Computed values

crystal  space group  system  method  result  lab value
rutile vanadium dioxide  P42/mnm  biaxially strained by +0.75% in the (110) plane  r²SCAN  lattice constant a 4.552 Å; cell parameter along the c axis 2.851 Å; ρ_calc 4.663 g/cm3; mean nearest-neighbour (NN) spacing 1.916 Å; shortest O–X distance (X in the first shell) 1.912 Å; maximum first-shell O–neighbour separation r_max 1.950 Å  unstrained VO2 (C4 (rutile type), P42/mnm): density 4.65 g/cm³; unstrained VO2 (rutile, P42/mnm): a = 4.54 Å (X-ray diffraction)
Mo1 S1 Se3 Ti1  P3m1  biaxially strained by +1.6% in the (0001) plane  r2SCAN+D3(BJ)  lattice constant a 3.405 Å; cell parameter along the c axis 12.56 Å; ρ_calc 5.438 g/cm3; mean nearest-neighbour (NN) spacing 2.511 Å; shortest Se–X distance (X in the first shell) 2.547 Å; maximum first-shell Se–neighbour separation r_max 2.577 Å  -
As1 Mg1 Na1  R-3m  -  r²SCAN  lattice constant a 4.523 Å; cell parameter along the c axis 23.47 Å; ρ_calc 2.928 g/cm3; mean nearest-neighbour (NN) spacing 2.758 Å  -
As2 Au1 Cs4 Cu1  C2/m  at a pressure of 4 GPa  r²SCAN  lattice constant a 7.582 Å; lattice constant b 10.68 Å; cell parameter along the c axis 6.080 Å; ρ_calc 6.354 g/cm3; mean nearest-neighbour (NN) spacing 2.947 Å; shortest Cs–X distance (X in the first shell) 3.547 Å  -
ordered Cd0.2Zn0.8S0.6Te0.4  R3m  -  HSE  lattice constant a 4.108 Å; cell parameter along the c axis 50.43 Å; ρ_calc 4.904 g/cm3; mean nearest-neighbour (NN) spacing 2.422 Å; shortest Te–X distance (X in the first shell) 2.589 Å; maximum first-shell Te–neighbour separation r_max 2.818 Å  -
N1 Sn1 Sr1  P4/nmm  -  r²SCAN  lattice constant a 4.006 Å; cell parameter along the c axis 7.909 Å; ρ_calc 5.764 g/cm3; mean nearest-neighbour (NN) spacing 2.201 Å  -
SnSi2  P3m1  +3.6% biaxial strain in the (0001) plane  r²SCAN  lattice constant a 4.264 Å; cell parameter along the c axis 9.965 Å; ρ_calc 3.702 g/cm3; mean nearest-neighbour (NN) spacing 2.511 Å; shortest Sn–X distance (X in the first shell) 2.603 Å; maximum first-shell Sn–neighbour separation r_max 2.615 Å  -
Al1 Cu1 Pd1 Rh1  F-43m  at a pressure of 6 GPa  r²SCAN  lattice constant a 5.899 Å; ρ_calc 9.700 g/cm3; mean nearest-neighbour (NN) spacing 2.555 Å; shortest Cu–X distance (X in the first shell) 2.555 Å; maximum first-shell Cu–neighbour separation r_max 2.555 Å; relative volume variation -2.824 %  -
Co2 Fe7  P-31m  -  r²SCAN  lattice constant a 4.176 Å; cell parameter along the c axis 5.909 Å; ρ_calc 9.468 g/cm3; mean nearest-neighbour (NN) spacing 2.390 Å  -
C1 N4 Nb4 W1  P-6m2  -  r²SCAN  lattice constant a 2.954 Å; cell parameter along the c axis 14.33 Å; ρ_calc 9.556 g/cm3; mean nearest-neighbour (NN) spacing 2.195 Å  -
In2Ge2O7 (indium germanate)  C2/m  at a pressure of 12 GPa  r²SCAN  lattice constant a 6.606 Å; lattice constant b 8.405 Å; cell parameter along the c axis 4.841 Å; ρ_calc 6.122 g/cm3; mean nearest-neighbour (NN) spacing 1.788 Å; mean bond length between the In site and its 6 nearest neighbours 2.129 Å  In2Ge2O7 (C2/m): a = 6.647, b = 8.773, c = 4.918 Å (300 K, X-ray diffraction, on the paper's own axes)
Ga3PAs2  P3m1  +1.5% uniaxial strain along [0001]  r²SCAN  lattice constant a 3.945 Å; cell parameter along the c axis 9.838 Å; ρ_calc 4.883 g/cm3; mean nearest-neighbour (NN) spacing 2.414 Å; shortest As–X distance (X in the first shell) 2.437 Å; maximum first-shell As–neighbour separation r_max 2.478 Å  -
Ga2O3 (gallium oxide)  Ia-3  at a pressure of 3 GPa  r²SCAN  lattice constant a 9.222 Å; ρ_calc 6.350 g/cm3; mean nearest-neighbour (NN) spacing 1.929 Å; shortest O–X distance (X in the first shell) 1.924 Å; maximum first-shell O–neighbour separation r_max 2.032 Å; relative volume variation -1.353 %  Ga2O3 (Ia-3): a = 9.255 Å (film, X-ray diffraction); Ga2O3 (corundum, R-3c) at ambient pressure: density 6.44 g/cm³ (calculated from unit cell)
As1 Bi1 Lu2  R-3m  biaxially strained by -1.2% in the (0001) plane  r²SCAN  lattice constant a 4.119 Å; cell parameter along the c axis 21.00 Å; ρ_calc 10.24 g/cm3; mean nearest-neighbour (NN) spacing 2.906 Å; shortest As–X distance (X in the first shell) 2.857 Å; maximum first-shell As–neighbour separation r_max 2.857 Å  -
ordered Mg0.5Zn0.5IrGa  P-3m1  -  r²SCAN  lattice constant a 4.308 Å; cell parameter along the c axis 5.394 Å; ρ_calc 11.75 g/cm3; mean nearest-neighbour (NN) spacing 2.601 Å  -
Pt1 S1 Se3 Zr1  P3m1  biaxially strained by +1.5% in the (0001) plane  r2SCAN+D3(BJ)  lattice constant a 3.768 Å; cell parameter along the c axis 11.36 Å; ρ_calc 6.603 g/cm3; mean nearest-neighbour (NN) spacing 2.568 Å; shortest Zr–X distance (X in the first shell) 2.571 Å; maximum first-shell Zr–neighbour separation r_max 2.701 Å  -